Computed values

[DFT-PBE] MgHf2O5(001) surface (space group #63), 10.5 Å film: calculated min. direct gap = 3.711 eV
[DFT (LDA)] WZ InAs(10-10) surface, 11.1 Å film: calculated min. direct gap = 0.530 eV [experiment: InAs (wurtzite, P63mc): band gap = 0.44 eV (nanostructure, 300 K, polarized photocurrent spectroscopy)]
[DFT-r2SCAN] ordered Hg0.5Zn0.5S (space group #186): calculated min. direct gap = 0.790 eV
[HSE06@PBE] Bi2SeTe2 (space group #160): calculated min. direct gap = 0.756 eV [experiment: Bi2SeTe2 (kawazulite, rhombohedral tetradymite-type, R-3m): band gap = 0.3 eV (single crystal, 295 K, infrared reflectance with Kramers-Kronig analysis)]
[HSE06@PBE] ordered Ge0.5Si0.5O2(100) surface (space group #65), 15.2 Å film: calculated min. direct gap = 4.820 eV
[DFT (LDA)] ordered InSe0.5S0.5 (space group #164), 2D sheet, 3 layers: calculated min. direct gap = 0.888 eV
[DFT-PBE] BN, (110) thin film, about 8 Å thick: calculated min. direct gap = 3.043 eV
[DFT-PBEsol] ordered In0.5Ga0.5N, (11-20) thin film, about 8 Å thick (on the ordered crystal's own axes), with As for the outermost In: calculated min. direct gap = 1.193 eV